Calculated properties

We ran GGA-PBEsol on ordered Ga0.5Al0.5As0.75Sb0.25 (Cmm2) and found that its aggregate compressional wave velocity VP is 4.985 km/s, its vt (polycrystal) is 2.845 km/s and its Debye temperature derived from elastic moduli is 325.4 K. When ordered TiPtSi0.75Ge0.25 (P-43m) is calculated with r²SCAN, the aggregate compressional wave velocity VP is 5.493 km/s, the vt (polycrystal) is 2.856 km/s and the Debye temperature derived from elastic moduli is 369.9 K. When ordered CaMnRhAs0.5P1.5 (C2) is calculated with GGA-PBEsol (remark: doubtful: it relaxed to a cell whose proportions differ from the given one's by over 8%), the aggregate compressional wave velocity VP is 5.930 km/s, the vt (polycrystal) is 3.573 km/s and the Debye temperature derived from elastic moduli is 472.1 K. When Cu4Si2S4TeSe (Cm) is calculated with GGA-PBEsol, the aggregate compressional wave velocity VP is 5.220 km/s, the vt (polycrystal) is 2.717 km/s and the Debye temperature derived from elastic moduli is 340.0 K. We ran GGA-PBEsol on Y5ScN4 (C2/m) and found that its aggregate compressional wave velocity VP is 5.830 km/s, its vt (polycrystal) is 3.236 km/s and its Debye temperature derived from elastic moduli is 415.6 K. We ran GGA-PBEsol on CoPt2Cu (P4/mmm) and found that its aggregate compressional wave velocity VP is 4.801 km/s, its vt (polycrystal) is 2.499 km/s and its Debye temperature derived from elastic moduli is 353.0 K. We ran PET-OMAD-S (machine-learned potential) on Ba2SrSeO6 (Fm-3m) and found that its aggregate compressional wave velocity VP is 5.532 km/s, its vt (polycrystal) is 3.033 km/s and its Debye temperature derived from elastic moduli is 412.7 K. We ran GGA-PBEsol on ordered MgSn0.5Si0.5P2 (I-4) and found that its aggregate compressional wave velocity VP is 6.045 km/s, its vt (polycrystal) is 3.155 km/s and its Debye temperature derived from elastic moduli is 371.0 K. When Mn3CoNi2 (Pmmm) is calculated with GGA-PBEsol (remark: not the ground state), the aggregate compressional wave velocity VP is 6.809 km/s, the vt (polycrystal) is 3.937 km/s and the Debye temperature derived from elastic moduli is 596.5 K. When La4SeS3F4 (Fmm2) is calculated with GGA-PBEsol, the aggregate compressional wave velocity VP is 5.143 km/s, the vt (polycrystal) is 2.746 km/s and the Debye temperature derived from elastic moduli is 338.7 K. When FrCs5H2F4 (C2/m) is calculated with GGA-PBEsol, the aggregate compressional wave velocity VP is 2.552 km/s, the vt (polycrystal) is 1.402 km/s and the Debye temperature derived from elastic moduli is 153.4 K. When IrNi5 (Cmmm) is calculated with GGA-PBEsol, the aggregate compressional wave velocity VP is 5.668 km/s, the vt (polycrystal) is 3.025 km/s and the Debye temperature derived from elastic moduli is 451.4 K. When YIrZn (Cmcm) is calculated with GGA-PBEsol, the aggregate compressional wave velocity VP is 4.365 km/s, the vt (polycrystal) is 2.226 km/s and the Debye temperature derived from elastic moduli is 281.3 K. When FrTl2NbSeS3 (Cm) is calculated with GGA-PBEsol, the aggregate compressional wave velocity VP is 1.920 km/s, the vt (polycrystal) is 1.080 km/s and the Debye temperature derived from elastic moduli is 113.2 K. We ran GGA-PBEsol on Pd9AlIn2 (Immm) and found that its aggregate compressional wave velocity VP is 4.707 km/s, its vt (polycrystal) is 2.136 km/s and its Debye temperature derived from elastic moduli is 289.4 K. When LaLuTa2O8 (C2) is calculated with GGA-PBEsol, the aggregate compressional wave velocity VP is 5.296 km/s, the vt (polycrystal) is 2.783 km/s and the Debye temperature derived from elastic moduli is 398.1 K. When NbTi2 (Fd-3m) is calculated with SevenNet-l3i5 (machine-learned potential), the aggregate compressional wave velocity VP is 4.498 km/s, the vt (polycrystal) is 1.634 km/s and the Debye temperature derived from elastic moduli is 212.3 K. We ran PET-OMat-S (machine-learned potential) on TiMnCoGe (F-43m) and found that its aggregate compressional wave velocity VP is 6.662 km/s, its vt (polycrystal) is 3.823 km/s and its Debye temperature derived from elastic moduli is 547.9 K. When RuRh7 (Fm-3m) is calculated with PET-OMAD-S (machine-learned potential), the aggregate compressional wave velocity VP is 6.436 km/s, the vt (polycrystal) is 3.796 km/s and the Debye temperature derived from elastic moduli is 526.4 K. When Cd5HgTe6 (P31m) is calculated with GGA-PBEsol, the aggregate compressional wave velocity VP is 3.102 km/s, the vt (polycrystal) is 1.488 km/s and the Debye temperature derived from elastic moduli is 153.4 K. When Zr2VCN2 (Cm) is calculated with GGA-PBEsol, the aggregate compressional wave velocity VP is 7.387 km/s, the vt (polycrystal) is 3.846 km/s and the Debye temperature derived from elastic moduli is 572.1 K. We ran GGA-PBEsol on Ca4Zn2Ni3Ru (Cm) and found that its aggregate compressional wave velocity VP is 4.733 km/s, its vt (polycrystal) is 2.495 km/s and its Debye temperature derived from elastic moduli is 312.7 K. When Cu2AgAl3S6 (C2) is calculated with GGA-PBEsol, the aggregate compressional wave velocity VP is 5.799 km/s, the vt (polycrystal) is 2.803 km/s and the Debye temperature derived from elastic moduli is 352.4 K. When Al6PAs5 (C222) is calculated with GGA-PBEsol, the aggregate compressional wave velocity VP is 6.058 km/s, the vt (polycrystal) is 3.400 km/s and the Debye temperature derived from elastic moduli is 399.5 K. When TaW2N3 (Cm) is calculated with GGA-PBEsol, the aggregate compressional wave velocity VP is 6.444 km/s, the vt (polycrystal) is 3.579 km/s and the Debye temperature derived from elastic moduli is 546.6 K. We ran GGA-PBEsol on Y2MnRe3Al4C2 (Fmmm) and found that its aggregate compressional wave velocity VP is 5.883 km/s, its vt (polycrystal) is 3.300 km/s and its Debye temperature derived from elastic moduli is 440.5 K. We ran vdW-DF3-opt1 on Na2LiRhH6 (Fm-3m) and found that its aggregate compressional wave velocity VP is 5.547 km/s, its vt (polycrystal) is 3.444 km/s and its Debye temperature derived from elastic moduli is 538.1 K. When ordered Al0.75In0.25P0.75Sb0.25 (Pmm2) is calculated with PET-OMat-S (machine-learned potential), the aggregate compressional wave velocity VP is 5.720 km/s, the vt (polycrystal) is 3.233 km/s and the Debye temperature derived from elastic moduli is 369.7 K. We ran HSE on RhAuAg4 (Pmmm) and found that its aggregate compressional wave velocity VP is 3.604 km/s, its vt (polycrystal) is 1.666 km/s and its Debye temperature derived from elastic moduli is 217.0 K. Measurements on KBr (Fm-3m) find a longitudinal speed of sound of 3.08 km/s (at 298 K), a transverse speed of sound of 1.696 km/s (rock salt, single crystal, 300 K, Hill average of single-crystal constants, ultrasonic pulse) and a Debye temperature of 177 K (representative value). When rock-salt potassium bromide is calculated with GGA-PBEsol, the aggregate compressional wave velocity VP is 3.066 km/s, the vt (polycrystal) is 1.705 km/s and the Debye temperature derived from elastic moduli is 172.4 K. We ran GGA-PBEsol on La3ZnCd (Cmcm) and found that its aggregate compressional wave velocity VP is 2.937 km/s, its vt (polycrystal) is 1.665 km/s and its Debye temperature derived from elastic moduli is 181.6 K. We ran PET-OMAD-S (machine-learned potential) on K2NbAsO6 (Fm-3m) and found that its aggregate compressional wave velocity VP is 8.412 km/s, its vt (polycrystal) is 5.124 km/s and its Debye temperature derived from elastic moduli is 745.3 K.